First-principles data

With r2SCAN, we obtain for Al3CuPr (I4mm) (remark: 4f levels left out) a computed bandgap of 0.00 eV.
Calculations on trigonal Cr2NaK3O8 with DD-r2SCANH yield a computed bandgap of 6.56 eV.
Calculations on Hf4Sc2Si3 (I4/mcm) with r2SCAN yield a computed bandgap of 0.00 eV.
Calculations on zinc-blende ZnS (F-43m) (start: r²SCAN) with GW (G₀W₀@r2SCAN) yield a computed bandgap of 3.73 eV. Experimentally, it has a band gap of 3.7 eV (zinc blende).
Calculations on ScF3 (Pm-3m) with r2SCAN+rVV10 yield a computed bandgap of 7.02 eV.
Calculations on V2BiYO8 (I-4m2) with HSE06 yield a computed bandgap of 4.05 eV. Experimentally, Bi0.5Y0.5VO4 (alloy, I41/amd) has a band gap of 2.7 eV (diffuse reflectance onset).
With r2SCAN+rVV10, we obtain for Li2OsO5 (R32) a computed bandgap of 2.21 eV.
With HSE06, we obtain for SnThSb3 (P4/nmm) a computed bandgap of 0.00 eV.
With HSE06, we obtain for PdRb2Br4 (I4/mmm) a computed bandgap of 2.75 eV.
Calculations on double perovskite UZnBa2O6 with r2SCAN+rVV10 yield a computed bandgap of 1.93 eV.
With r2SCAN, we obtain for InTi2B2 (P-6m2) a computed bandgap of 0.00 eV.
With HSE06, we obtain for LiGeBO4 (I-4) a computed bandgap of 6.83 eV.